Relaxed structures from a DFT study of Al on La's site in La2O3 (Ia-3)

They can include metastable forms and reference structures, such as a clean host or a free molecule. Learned potentials proposed many of the starting structures, and made any amorphous part.

A periodic cell (AlLa63O96), relaxed in r2SCAN:
160
Lattice="-11.3787 -11.3787 0 -11.3787 0 -11.3787 0 -11.3787 -11.3787" pbc="T T T"
O -13.025 -12.844 -21.596
O -15.929 -15.509 -21.299
O -18.536 -18.307 -21.17
La -14.557 -17.077 -19.921
La -13.874 -11.381 -19.911
La -17.053 -14.225 -19.583
La -11.294 -8.584 -19.594
Al -19.358 -22.247 -19.423
O -9.586 -10.311 -18.772
O -18.512 -15.924 -18.658
O -15.59 -12.536 -18.646
O -15.923 -18.675 -18.518
O -12.521 -12.961 -18.529
O -18.259 -21.113 -18.44
O -21.155 -18.545 -18.22
O -15.462 -15.605 -18.228
O -12.835 -9.934 -18.225
La -14.214 -19.577 -17.056
La -11.375 -17.063 -17.066
La -19.91 -14.559 -17.072
La -14.203 -13.88 -17.061
La -17.065 -11.385 -17.066
La -11.283 -11.436 -17.12
La -17.045 -17.044 -17.044
La -5.695 -11.366 -17.049
La -8.529 -8.803 -16.973
O -15.505 -21.3 -15.93
O -18.621 -18.511 -15.883
O -12.949 -15.593 -15.892
O -9.734 -12.844 -15.899
O -15.471 -9.92 -15.918
O -12.528 -18.641 -15.59
O -18.221 -15.464 -15.606
O -15.892 -12.967 -15.591
O -10.224 -9.807 -15.628
O -12.54 -7.282 -15.615
O -15.585 -18.223 -15.469
O -21.299 -15.917 -15.502
O -9.883 -15.882 -15.518
O -12.785 -12.516 -15.509
O -7.145 -10.203 -15.443
La -17.048 -19.895 -14.52
La -11.364 -14.217 -14.548
La -13.886 -17.053 -14.202
La -19.59 -17.049 -14.208
La -14.558 -11.382 -14.211
La -8.854 -11.376 -14.194
La -3.172 -11.383 -14.224
La -13.904 -5.699 -14.239
La -11.37 -19.918 -13.884
La -17.087 -14.198 -13.855
La -5.701 -14.237 -13.898
La -11.399 -8.549 -13.893
O -12.847 -21.585 -12.986
O -18.547 -12.473 -12.991
O -7.15 -12.547 -12.954
O -9.924 -6.871 -12.975
O -9.881 -18.255 -12.916
O -15.606 -15.893 -12.941
O -21.609 -12.953 -12.906
O -12.851 -10.231 -12.948
O -12.549 -4.116 -12.855
O -12.522 -15.472 -12.836
O -10.211 -12.962 -12.833
O -15.937 -9.807 -12.833
O -4.517 -9.804 -12.839
O -6.84 -7.263 -12.823
O -18.673 -15.613 -12.572
O -7.281 -15.625 -12.551
O -4.11 -12.858 -12.563
O -12.985 -7.173 -12.552
O -12.946 -18.523 -12.529
O -15.492 -12.815 -12.515
O -9.801 -9.917 -12.537
La -11.368 -17.062 -11.371
La -14.233 -14.542 -11.361
La -8.526 -13.9 -11.371
La -11.382 -11.379 -11.366
La -5.672 -11.389 -11.375
La -14.254 -8.884 -11.381
La -2.827 -8.866 -11.372
La -8.529 -8.205 -11.382
La -17.082 -5.72 -11.382
La -11.386 -5.705 -11.387
La -14.234 -3.191 -11.385
La -11.349 -0.036 -11.357
La -8.563 -19.646 -11.327
La -19.924 -13.869 -11.334
La -17.137 -11.439 -11.307
La -5.706 -5.646 -11.347
O -17.9 -13.338 -10.252
O -9.77 -15.614 -10.21
O -12.962 -12.836 -10.207
O -7.265 -9.924 -10.233
O -15.511 -7.174 -10.208
O -4.111 -7.159 -10.23
O -9.789 -4.284 -10.224
O -10.201 -18.663 -9.916
O -15.838 -15.527 -9.873
O -6.837 -12.97 -9.915
O -12.557 -9.798 -9.91
O -1.137 -9.786 -9.902
O -10.22 -7.293 -9.919
O -10.042 -1.312 -9.932
O -12.816 -15.905 -9.791
O -9.907 -12.544 -9.796
O -15.641 -10.219 -9.779
O -4.212 -10.226 -9.793
O -7.152 -6.85 -9.776
O -12.863 -4.559 -9.821
O -18.864 -10.216 -9.68
La -11.373 -14.224 -8.86
La -5.679 -8.539 -8.874
La -11.369 -2.846 -8.885
La -17.067 -8.549 -8.819
La -8.846 -17.073 -8.527
La -13.902 -11.374 -8.528
La -8.195 -11.381 -8.537
La -8.864 -5.691 -8.539
La -3.16 -5.698 -8.536
La -5.717 -2.774 -8.277
La -11.384 -8.533 -8.206
O -15.627 -12.508 -7.254
O -9.918 -10.222 -7.286
O -1.419 -6.904 -7.304
O -12.848 -6.844 -7.264
O -7.168 -4.434 -7.294
O -10.209 -15.502 -7.164
O -12.554 -12.969 -7.159
O -6.846 -9.8 -7.16
O -4.519 -7.28 -7.156
O -7.437 -1.049 -7.246
O -10.202 -4.103 -7.133
O -7.262 -12.85 -6.855
O -4.11 -4.225 -6.852
O -12.972 -9.911 -6.848
O -9.801 -7.152 -6.849
La -14.246 -13.9 -5.701
La -11.388 -11.382 -5.697
La -8.536 -8.866 -5.697
La -2.818 -8.223 -5.707
La -5.686 -5.671 -5.713
La -0.01 -5.694 -5.705
La -8.551 -3.133 -5.746
O -9.807 -12.85 -4.57
O -1.598 -4.237 -4.554
O -7.275 -7.141 -4.532
O -6.868 -4.068 -4.271
O -10.233 -9.788 -4.239
O -4.577 -1.581 -4.243
O -12.861 -12.542 -4.117
O -7.151 -10.21 -4.132
O -4.228 -6.852 -4.133
La -11.385 -14.227 -3.187
La -5.691 -8.545 -3.181
La -8.875 -11.388 -2.866
La -8.208 -5.702 -2.852
O -4.249 -4.56 -1.593
O -6.873 -7.334 -1.431
O -9.762 -9.921 -1.153

A periodic cell (AlLa31O48, charge +4), relaxed in HSE06 with forces of up to 0.30 eV/Å left:
80
Lattice="0 0 -11.3787 0 11.3787 0 11.3787 0 0" pbc="T T T"
La 8.497 2.559 -11.375
O 7.227 4.237 -10.189
O 1.524 7.274 -10.218
O 9.96 9.93 -10.204
O 10.188 1.604 -9.956
O 4.325 9.702 -9.986
O 1.124 4.169 -9.943
O 6.757 7.355 -9.916
O 7.05 1.163 -9.842
O 4.192 4.353 -9.795
O 9.856 6.869 -9.765
O 3.164 10.531 -9.816
O 3.583 0.483 -9.55
La 5.743 2.883 -8.786
La 11.261 8.409 -8.81
La 2.501 5.695 -8.539
La 8.166 5.698 -8.521
La 8.88 11.374 -8.545
La 0.007 2.851 -8.229
La 5.684 8.539 -8.147
Al 3.307 0.295 -7.718
O 1.699 0.881 -7.302
O 9.907 4.502 -7.33
O 4.2 6.907 -7.287
O 7.13 10.235 -7.266
O 6.825 4.075 -7.178
O 1.132 7.237 -7.168
O 10.198 9.78 -7.18
O 4.424 1.573 -7.146
O 3.927 10.18 -6.993
O 9.868 1.454 -6.909
O 1.569 4.191 -6.898
O 7.221 7.178 -6.875
La 8.561 3.173 -5.706
La 5.674 5.716 -5.692
La 11.356 5.68 -5.7
La 2.785 8.235 -5.716
La 8.53 8.871 -5.701
La 0.032 11.339 -5.711
La 5.735 0.02 -5.64
La 2.816 2.583 -5.61
O 7.28 1.463 -4.554
O 4.111 4.238 -4.542
O 9.789 7.159 -4.548
O 1.578 9.915 -4.493
O 4.502 7.303 -4.271
O 1.149 1.6 -4.245
O 10.202 4.107 -4.245
O 1.461 6.869 -4.152
O 6.847 9.822 -4.229
O 4.23 1.195 -4.103
O 7.142 4.538 -4.146
O 9.915 10.216 -4.133
La 5.691 2.877 -3.185
La 11.34 8.525 -3.196
La 2.516 0.027 -2.87
La 8.228 0.009 -2.913
La 3.159 5.683 -2.921
La 8.834 5.705 -2.873
La 11.343 2.886 -2.565
La 5.705 8.499 -2.579
O 9.913 1.172 -1.593
O 1.448 4.547 -1.565
O 7.132 6.857 -1.553
O 4.243 10.171 -1.612
O 6.819 1.555 -1.464
O 4.487 4.1 -1.462
O 10.175 7.285 -1.454
O 1.127 9.821 -1.425
O 1.586 1.488 -1.151
O 9.766 4.233 -1.181
O 4.087 7.115 -1.239
O 7.269 9.962 -1.136
La 2.792 8.693 -0.278
La 11.277 0.111 -0.13
La 2.718 3.28 -0.084
La 5.79 11.351 -0.146
La 5.675 5.672 -0.004
La 11.303 5.699 -0.017
La 8.51 8.21 -0.008

A periodic cell (AlLa31O48, charge +3, net moment 1 μB), relaxed in HSE06 with forces of up to 0.42 eV/Å left:
80
Lattice="0 0 -11.3787 0 11.3787 0 11.3787 0 0" pbc="T T T"
La 8.488 2.539 -11.371
O 7.22 4.225 -10.212
O 1.508 7.25 -10.209
O 9.963 9.92 -10.204
O 10.2 1.595 -9.954
O 1.134 4.149 -9.936
O 6.752 7.354 -9.92
O 4.245 9.744 -9.905
O 7.098 1.147 -9.826
O 4.192 4.447 -9.794
O 9.846 6.847 -9.761
O 3.853 1.178 -9.72
O 3.07 10.467 -9.606
La 5.675 2.833 -8.823
La 11.254 8.389 -8.816
La 2.499 5.695 -8.539
La 8.149 5.663 -8.52
La 8.884 11.372 -8.544
La 0.045 2.816 -8.237
La 5.683 8.545 -8.144
Al 3.386 0.335 -8.035
O 1.757 0.905 -7.454
O 9.904 4.489 -7.322
O 4.194 6.916 -7.279
O 7.155 10.216 -7.267
O 6.807 4.056 -7.171
O 1.133 7.24 -7.158
O 10.21 9.766 -7.18
O 4.472 1.549 -7.135
O 4.003 10.23 -7.058
O 9.895 1.433 -6.9
O 1.578 4.182 -6.894
O 7.217 7.162 -6.866
La 5.692 0.005 -5.676
La 2.847 2.523 -5.666
La 8.549 3.151 -5.712
La 5.664 5.695 -5.687
La 11.36 5.661 -5.702
La 2.801 8.235 -5.719
La 8.529 8.867 -5.691
La 0.067 11.315 -5.746
O 7.279 1.455 -4.529
O 4.093 4.218 -4.536
O 9.792 7.149 -4.543
O 1.591 9.903 -4.503
O 1.15 1.577 -4.285
O 4.494 7.298 -4.261
O 10.198 4.099 -4.246
O 6.843 9.798 -4.214
O 4.222 1.172 -4.095
O 7.138 4.531 -4.141
O 1.46 6.861 -4.148
O 9.92 10.228 -4.143
La 5.68 2.859 -3.185
La 11.342 8.523 -3.201
La 2.506 0.017 -2.87
La 3.144 5.665 -2.89
La 8.832 5.695 -2.87
La 8.184 11.369 -2.878
La 11.356 2.872 -2.562
La 5.68 8.516 -2.542
O 9.901 1.155 -1.588
O 1.443 4.517 -1.559
O 7.128 6.864 -1.563
O 4.208 10.188 -1.571
O 10.18 7.275 -1.461
O 6.781 1.551 -1.435
O 4.483 4.075 -1.441
O 1.117 9.811 -1.42
O 1.568 1.477 -1.183
O 9.768 4.218 -1.186
O 4.06 7.13 -1.208
O 7.215 9.954 -1.089
La 2.781 8.738 -0.201
La 5.69 0.022 -0.055
La 11.286 0.11 -0.124
La 2.76 3.191 0
La 5.657 5.668 0.001
La 11.314 5.674 -0.025
La 8.5 8.207 -0.008

A periodic cell (AlLa31O48, charge +2), relaxed in HSE06 with forces of up to 0.29 eV/Å left:
80
Lattice="0 0 -11.3787 0 11.3787 0 11.3787 0 0" pbc="T T T"
La 8.518 2.536 -11.358
La 11.359 5.696 -11.375
La 8.54 8.205 -11.351
La 5.676 0.051 -11.345
La 2.785 3.151 -11.334
La 5.674 5.662 -11.341
O 7.267 4.236 -10.195
O 1.561 7.209 -10.188
O 9.837 9.926 -10.195
O 3.689 1.291 -9.966
O 10.192 1.597 -9.91
O 1.14 4.138 -9.909
O 6.823 7.305 -9.874
O 7.096 1.159 -9.767
O 4.204 4.487 -9.757
O 9.926 6.897 -9.766
O 1.579 10.49 -9.813
O 4.429 9.799 -9.67
Al 2.717 0.191 -8.917
La 0.008 8.559 -8.854
La 5.655 2.823 -8.772
La 2.505 5.689 -8.532
La 8.233 5.653 -8.516
La 8.876 11.374 -8.528
O 3.958 10.286 -8.349
La 0.065 2.801 -8.226
La 5.803 8.443 -8.151
O 1.782 0.978 -7.591
O 9.95 4.465 -7.293
O 6.905 4.131 -7.161
O 4.223 6.931 -7.226
O 10.221 9.781 -7.152
O 7.143 10.189 -7.215
O 1.137 7.236 -7.135
O 9.896 1.424 -6.861
O 4.853 1.831 -6.852
O 1.614 4.171 -6.871
O 7.284 7.131 -6.817
La 2.934 2.478 -5.726
La 8.564 3.155 -5.701
La 5.695 5.64 -5.658
La 11.358 5.629 -5.702
La 0.06 11.314 -5.719
La 5.818 0.12 -5.642
La 2.757 8.057 -5.608
La 8.556 8.859 -5.648
O 1.679 9.884 -4.572
O 7.31 1.42 -4.502
O 4.098 4.198 -4.479
O 9.817 7.137 -4.508
O 1.185 1.533 -4.3
O 10.197 4.094 -4.239
O 4.515 7.263 -4.198
O 6.875 9.795 -4.169
O 4.259 1.091 -4.068
O 7.147 4.493 -4.103
O 1.49 6.822 -4.136
O 9.978 10.221 -4.108
La 11.37 8.507 -3.164
La 5.676 2.843 -3.148
La 2.519 0.001 -2.846
La 3.187 5.655 -2.788
La 8.848 5.684 -2.832
La 8.21 11.353 -2.788
La 11.375 2.844 -2.541
La 5.671 8.53 -2.46
O 9.894 1.186 -1.585
O 1.452 4.52 -1.558
O 7.138 6.861 -1.546
O 10.202 7.288 -1.462
O 4.21 10.217 -1.453
O 6.792 1.551 -1.406
O 4.516 4.069 -1.416
O 1.146 9.772 -1.448
O 1.564 1.476 -1.215
O 9.792 4.231 -1.161
O 4.085 7.163 -1.108
O 7.211 9.949 -1.05
La 11.358 0.047 -0.026
La 2.778 8.88 -0.009

A periodic cell (AlLa31O48, charge +1, net moment 1 μB), relaxed in HSE06:
80
Lattice="0 0 -11.3787 0 11.3787 0 11.3787 0 0" pbc="T T T"
La 8.503 2.517 -11.369
La 5.683 5.663 -11.355
La 8.541 8.201 -11.361
La 2.853 8.883 -11.356
La 2.796 3.137 -11.326
La 5.649 11.351 -11.304
O 7.262 4.224 -10.209
O 1.577 7.196 -10.19
O 9.851 9.926 -10.204
O 4.626 9.639 -9.953
O 3.717 1.236 -9.859
O 10.197 1.594 -9.91
O 1.147 4.125 -9.919
O 6.863 7.266 -9.883
O 7.106 1.153 -9.77
O 4.204 4.476 -9.769
O 9.943 6.891 -9.779
O 1.615 10.453 -9.726
La 0.03 8.563 -8.858
Al 2.76 0.122 -8.771
La 5.655 2.814 -8.783
La 2.508 5.689 -8.539
La 8.22 5.672 -8.525
La 8.879 11.373 -8.534
La 0.055 2.808 -8.226
La 5.734 8.506 -8.239
O 3.776 10.348 -7.719
O 1.728 1.017 -7.545
O 9.95 4.478 -7.288
O 4.209 6.922 -7.256
O 6.91 4.146 -7.172
O 10.217 9.781 -7.161
O 7.133 10.21 -7.249
O 1.14 7.24 -7.14
O 9.881 1.432 -6.864
O 1.606 4.186 -6.871
O 4.863 1.902 -6.833
O 7.275 7.144 -6.83
La 5.761 0.113 -5.696
La 2.919 2.492 -5.721
La 8.551 3.163 -5.705
La 11.358 5.643 -5.7
La 5.696 5.669 -5.688
La 2.768 8.109 -5.656
La 8.53 8.863 -5.673
La 0.052 11.324 -5.724
O 1.648 9.889 -4.562
O 7.288 1.428 -4.527
O 4.091 4.217 -4.484
O 9.809 7.144 -4.516
O 1.164 1.547 -4.293
O 10.202 4.096 -4.234
O 4.511 7.281 -4.232
O 6.856 9.802 -4.199
O 4.237 1.101 -4.086
O 7.144 4.504 -4.114
O 1.488 6.843 -4.145
O 9.963 10.221 -4.118
La 5.676 2.832 -3.163
La 11.372 8.523 -3.166
La 3.182 5.662 -2.806
La 8.852 5.682 -2.84
La 2.516 11.373 -2.848
La 8.191 11.363 -2.806
La 11.371 2.838 -2.531
La 5.673 8.535 -2.485
O 9.912 1.166 -1.574
O 1.463 4.51 -1.555
O 7.144 6.851 -1.558
O 10.208 7.278 -1.467
O 4.212 10.229 -1.534
O 6.811 1.556 -1.435
O 4.513 4.057 -1.415
O 1.144 9.796 -1.439
O 1.583 1.475 -1.195
O 9.795 4.226 -1.163
O 4.097 7.148 -1.143
O 7.231 9.929 -1.09
La 0.014 0.042 -0.001
La 11.371 5.7 0

A periodic cell (AlLa31O48), relaxed in HSE06:
80
Lattice="0 0 -11.3787 0 11.3787 0 11.3787 0 0" pbc="T T T"
La 8.495 2.506 -11.375
La 5.68 5.677 -11.354
La 11.364 5.709 -11.377
La 8.524 8.21 -11.358
La 2.895 8.877 -11.355
La 0.051 0.047 -11.34
La 2.804 3.152 -11.336
La 5.638 11.32 -11.311
O 4.85 9.435 -10.25
O 7.249 4.212 -10.226
O 1.595 7.177 -10.202
O 9.873 9.937 -10.207
O 10.212 1.598 -9.902
O 1.148 4.117 -9.925
O 6.897 7.222 -9.885
O 7.126 1.139 -9.785
O 4.194 4.456 -9.771
O 9.952 6.889 -9.787
O 3.808 1.097 -9.707
O 1.712 10.361 -9.587
La 0.054 8.566 -8.858
La 5.641 2.776 -8.795
La 2.507 5.688 -8.536
La 8.201 5.69 -8.533
Al 2.857 11.376 -8.533
La 8.88 11.377 -8.533
La 5.646 8.598 -8.274
La 0.055 2.811 -8.212
O 1.709 1.014 -7.472
O 3.808 10.28 -7.352
O 9.953 4.487 -7.284
O 4.193 6.922 -7.298
O 7.124 10.24 -7.283
O 6.898 4.155 -7.186
O 10.214 9.781 -7.167
O 1.15 7.263 -7.144
O 9.872 1.443 -6.863
O 1.595 4.203 -6.867
O 4.854 1.943 -6.816
O 7.248 7.168 -6.844
La 5.636 0.056 -5.756
La 2.896 2.502 -5.715
La 8.523 3.171 -5.711
La 5.682 5.697 -5.719
La 11.361 5.671 -5.693
La 2.806 8.232 -5.734
La 8.499 8.875 -5.696
La 0.051 11.334 -5.731
O 7.262 1.447 -4.541
O 4.08 4.241 -4.5
O 9.79 7.154 -4.524
O 1.598 9.898 -4.527
O 1.135 1.566 -4.276
O 4.503 7.321 -4.275
O 10.199 4.103 -4.226
O 6.831 9.805 -4.229
O 4.201 1.129 -4.084
O 7.136 4.53 -4.13
O 1.47 6.872 -4.147
O 9.941 10.226 -4.136
La 5.674 2.832 -3.189
La 11.364 8.536 -3.17
La 2.499 -0.001 -2.845
La 8.182 0 -2.847
La 3.167 5.691 -2.845
La 8.845 5.688 -2.846
La 11.36 2.839 -2.521
La 5.671 8.546 -2.503
O 9.941 1.147 -1.552
O 7.136 6.851 -1.561
O 4.202 10.252 -1.603
O 6.829 1.572 -1.461
O 1.47 4.502 -1.546
O 10.196 7.274 -1.465
O 4.502 4.056 -1.418
O 1.133 9.814 -1.414
O 1.599 1.481 -1.162
O 9.791 4.224 -1.166
O 4.081 7.139 -1.19
O 7.26 9.932 -1.149

A periodic cell (AlLa31O48, charge -1, net moment 1 μB), relaxed in HSE06:
80
Lattice="0 0 -11.3787 0 11.3787 0 11.3787 0 0" pbc="T T T"
La 2.782 3.114 -11.343
La 2.817 8.885 -11.346
La 5.627 11.287 -11.306
O 7.222 4.195 -10.238
O 1.583 7.079 -10.222
O 4.836 9.399 -10.249
O 9.693 9.912 -10.235
O 1.292 10.034 -9.975
O 10.203 1.577 -9.913
O 1.137 4.081 -9.929
O 6.867 7.193 -9.898
O 7.114 1.161 -9.784
O 4.193 4.466 -9.786
O 9.889 6.809 -9.839
O 3.886 1.183 -9.709
La 11.358 8.519 -8.903
La 5.668 2.824 -8.848
La 8.178 5.672 -8.559
La 2.495 5.696 -8.53
La 8.842 11.366 -8.545
La 5.638 8.602 -8.278
La 0.049 2.795 -8.227
Al 3.385 0.533 -8.072
O 1.764 1.082 -7.432
O 9.924 4.473 -7.305
O 4.195 6.939 -7.294
O 7.111 10.214 -7.26
O 3.933 10.344 -7.33
O 6.834 4.054 -7.171
O 1.142 7.257 -7.162
O 10.19 9.798 -7.19
O 4.47 1.649 -7.072
O 9.869 1.446 -6.877
O 1.56 4.218 -6.858
O 7.262 7.126 -6.862
La 0.038 11.314 -5.76
La 8.535 3.142 -5.703
La 5.682 5.7 -5.71
La 11.353 5.694 -5.724
La 2.852 8.252 -5.676
La 8.51 8.864 -5.721
La 2.825 2.569 -5.619
La 5.582 11.306 -5.636
O 1.494 9.871 -4.601
O 7.234 1.44 -4.539
O 4.104 4.237 -4.521
O 9.774 7.133 -4.547
O 1.123 1.56 -4.287
O 4.519 7.192 -4.257
O 10.208 4.088 -4.241
O 1.476 6.86 -4.153
O 6.906 9.767 -4.228
O 9.924 10.233 -4.165
O 4.202 1.255 -4.086
O 7.155 4.519 -4.148
La 5.691 2.84 -3.168
La 11.352 8.531 -3.208
La 8.839 5.677 -2.855
La 2.533 11.299 -2.918
La 8.174 11.365 -2.856
La 3.155 5.681 -2.845
La 5.575 8.595 -2.565
La 11.352 2.797 -2.517
O 9.886 1.154 -1.607
O 1.456 4.461 -1.557
O 7.101 6.824 -1.6
O 1.134 9.791 -1.556
O 6.816 1.56 -1.451
O 10.177 7.261 -1.482
O 4.171 10.303 -1.533
O 4.482 4.049 -1.42
O 1.594 1.446 -1.17
O 9.773 4.204 -1.176
O 4.048 7.128 -1.226
O 7.216 9.918 -1.183
La 8.5 2.479 -0.014
La 5.64 5.702 -0.009
La 11.355 5.681 -0.019
La 8.462 8.183 -0.016
La 0.016 11.333 -0.001

A periodic cell (AlLa31O48, charge -2), relaxed in HSE06 with forces of up to 0.12 eV/Å left:
80
Lattice="0 0 -11.3787 0 11.3787 0 11.3787 0 0" pbc="T T T"
La 0.022 0.141 -11.375
La 2.683 3.114 -11.293
La 5.637 5.679 -11.333
La 8.503 8.223 -11.341
La 2.897 8.915 -11.344
La 5.622 11.315 -11.296
O 7.211 4.213 -10.22
O 1.582 7.236 -10.229
O 4.832 9.452 -10.16
O 9.846 9.957 -10.2
O 3.847 1.223 -9.943
O 10.029 1.66 -9.933
O 1.065 4.274 -9.933
O 6.908 7.194 -9.889
O 7.071 1.142 -9.787
O 4.147 4.454 -9.774
O 9.944 6.913 -9.787
O 1.658 10.375 -9.696
Al 2.221 0.68 -9.22
La 0.053 8.601 -8.882
La 5.62 2.782 -8.811
La 8.854 0.022 -8.554
La 2.479 5.712 -8.545
La 8.199 5.683 -8.536
La 0.042 2.812 -8.322
La 5.661 8.563 -8.162
O 1.685 1.028 -7.484
O 9.925 4.545 -7.27
O 4.212 6.785 -7.283
O 7.201 10.235 -7.283
O 6.902 4.126 -7.182
O 1.138 7.276 -7.163
O 10.235 9.796 -7.181
O 9.868 1.448 -6.88
O 4.841 1.871 -6.869
O 1.597 4.196 -6.893
O 7.279 7.146 -6.825
O 4.37 9.674 -6.507
La 2.911 2.477 -5.763
La 0.072 11.338 -5.767
La 8.546 3.16 -5.72
La 5.686 5.652 -5.703
La 11.377 5.675 -5.715
La 2.885 8.17 -5.665
La 8.543 8.879 -5.695
La 5.685 11.372 -5.709
O 7.343 1.461 -4.474
O 4.083 4.202 -4.516
O 9.804 7.165 -4.537
O 1.58 9.883 -4.537
O 1.134 1.576 -4.34
O 10.191 4.13 -4.253
O 4.552 7.2 -4.184
O 6.922 9.768 -4.175
O 4.215 1.141 -4.08
O 7.148 4.518 -4.119
O 1.448 6.819 -4.065
O 9.964 10.245 -4.148
La 5.673 2.812 -3.177
La 0.005 8.555 -3.171
La 2.501 -0.001 -2.882
La 8.834 5.718 -2.86
La 3.18 5.644 -2.815
La 8.208 11.371 -2.822
La 11.36 2.869 -2.573
La 5.682 8.53 -2.495
O 9.907 1.241 -1.604
O 1.421 4.521 -1.561
O 7.121 6.844 -1.555
O 4.211 10.237 -1.614
O 6.802 1.545 -1.453
O 10.16 7.325 -1.478
O 4.539 4.069 -1.439
O 1.16 9.826 -1.444
O 1.577 1.51 -1.333
O 9.758 4.276 -1.191
O 4.071 7.138 -1.162
O 7.26 9.92 -1.125
La 8.448 2.546 -0.023
La 11.354 5.762 -0.03

A periodic cell (AlLa31O48, charge +4), relaxed in DD-RSH-CAM with forces of up to 0.13 eV/Å left:
80
Lattice="0 0 -11.3787 0 11.3787 0 11.3787 0 0" pbc="T T T"
O 7.224 4.238 -10.19
O 1.514 7.282 -10.217
O 9.961 9.935 -10.197
O 10.178 1.609 -9.961
O 4.349 9.675 -10.006
O 1.115 4.183 -9.947
O 6.761 7.346 -9.91
O 7.05 1.175 -9.849
O 4.191 4.349 -9.803
O 9.849 6.864 -9.773
O 3.22 10.476 -9.802
O 3.63 0.398 -9.501
La 5.742 2.883 -8.785
La 11.243 8.397 -8.811
La 8.89 0.004 -8.537
La 2.493 5.698 -8.54
La 8.157 5.699 -8.522
La 11.373 2.866 -8.229
La 5.688 8.535 -8.137
Al 3.326 0.282 -7.689
O 1.733 0.867 -7.271
O 9.905 4.504 -7.328
O 4.199 6.911 -7.285
O 7.135 10.231 -7.26
O 6.82 4.082 -7.182
O 1.13 7.232 -7.17
O 10.195 9.785 -7.18
O 4.427 1.558 -7.147
O 3.94 10.181 -6.963
O 9.881 1.461 -6.909
O 1.562 4.19 -6.902
O 7.219 7.174 -6.874
La 8.55 3.18 -5.708
La 5.669 5.714 -5.688
La 11.356 5.685 -5.694
La 2.784 8.232 -5.714
La 8.532 8.877 -5.701
La 0.04 11.337 -5.711
La 5.74 0.02 -5.635
La 2.819 2.574 -5.616
O 7.284 1.464 -4.548
O 4.108 4.236 -4.544
O 9.79 7.161 -4.543
O 1.577 9.916 -4.487
O 4.499 7.302 -4.272
O 1.152 1.603 -4.246
O 10.19 4.112 -4.248
O 7.141 4.54 -4.152
O 1.46 6.874 -4.156
O 6.854 9.824 -4.228
O 4.234 1.204 -4.1
O 9.918 10.215 -4.134
La 5.692 2.883 -3.188
La 11.344 8.529 -3.201
La 2.514 0.03 -2.868
La 8.224 0.008 -2.914
La 3.164 5.689 -2.932
La 8.827 5.708 -2.875
La 11.337 2.893 -2.572
La 5.694 8.508 -2.584
O 9.908 1.181 -1.603
O 1.44 4.554 -1.575
O 7.124 6.872 -1.554
O 4.242 10.174 -1.611
O 6.818 1.551 -1.468
O 4.48 4.111 -1.469
O 10.164 7.288 -1.457
O 1.128 9.828 -1.423
O 1.577 1.496 -1.152
O 9.766 4.24 -1.188
O 4.082 7.12 -1.246
O 7.266 9.959 -1.137
La 2.789 8.698 -0.284
La 11.259 0.121 -0.143
La 2.703 3.302 -0.097
La 5.794 11.345 -0.147
La 8.488 2.558 -0.004
La 5.675 5.67 -0.008
La 11.298 5.705 -0.027
La 8.505 8.204 -0.009

A periodic cell (AlLa31O48, charge +3, net moment 1 μB), relaxed in DD-RSH-CAM with forces of up to 0.17 eV/Å left:
80
Lattice="0 0 -11.3787 0 11.3787 0 11.3787 0 0" pbc="T T T"
O 7.222 4.232 -10.201
O 1.506 7.247 -10.201
O 9.966 9.924 -10.2
O 10.188 1.597 -9.961
O 1.127 4.161 -9.944
O 6.766 7.343 -9.917
O 4.3 9.771 -9.887
O 7.087 1.166 -9.826
O 4.194 4.42 -9.796
O 9.848 6.854 -9.765
O 3.767 1.216 -9.684
O 3.076 10.441 -9.584
La 5.71 2.86 -8.809
La 11.255 8.387 -8.816
La 2.491 5.69 -8.538
La 8.152 5.679 -8.519
La 8.893 11.368 -8.544
La 0.029 2.824 -8.238
La 5.672 8.543 -8.15
Al 3.352 0.243 -8.018
O 1.758 0.846 -7.423
O 9.906 4.486 -7.322
O 4.192 6.91 -7.274
O 7.153 10.209 -7.268
O 4.451 1.49 -7.189
O 6.812 4.06 -7.171
O 1.131 7.229 -7.158
O 10.201 9.765 -7.179
O 3.995 10.195 -7.024
O 9.896 1.436 -6.91
O 1.572 4.165 -6.906
O 7.219 7.156 -6.863
La 2.851 2.498 -5.686
La 8.551 3.16 -5.707
La 5.664 5.701 -5.681
La 11.363 5.661 -5.7
La 2.795 8.229 -5.719
La 8.529 8.866 -5.689
La 0.067 11.311 -5.744
La 5.695 11.376 -5.689
O 7.274 1.459 -4.539
O 4.092 4.214 -4.546
O 9.8 7.146 -4.538
O 1.586 9.901 -4.49
O 1.159 1.575 -4.29
O 4.493 7.296 -4.255
O 10.193 4.103 -4.247
O 1.46 6.863 -4.153
O 6.845 9.803 -4.215
O 4.224 1.174 -4.115
O 7.138 4.527 -4.143
O 9.922 10.219 -4.139
La 5.675 2.86 -3.196
La 11.349 8.523 -3.195
La 2.508 0.015 -2.865
La 3.157 5.684 -2.893
La 8.833 5.699 -2.871
La 8.184 11.377 -2.896
La 11.354 2.877 -2.571
La 5.674 8.519 -2.539
O 9.904 1.164 -1.596
O 1.441 4.527 -1.568
O 7.125 6.87 -1.559
O 4.224 10.201 -1.566
O 4.48 4.099 -1.456
O 10.169 7.277 -1.46
O 6.793 1.551 -1.446
O 1.134 9.822 -1.404
O 1.566 1.488 -1.187
O 9.773 4.224 -1.193
O 4.066 7.151 -1.193
O 7.226 9.957 -1.096
La 11.276 0.112 -0.135
La 2.805 8.782 -0.139
La 5.728 11.371 -0.069
La 8.485 2.546 -0.001
La 2.739 3.235 -0.035
La 5.656 5.677 -0.001
La 11.316 5.69 -0.031
La 8.501 8.201 -0.009
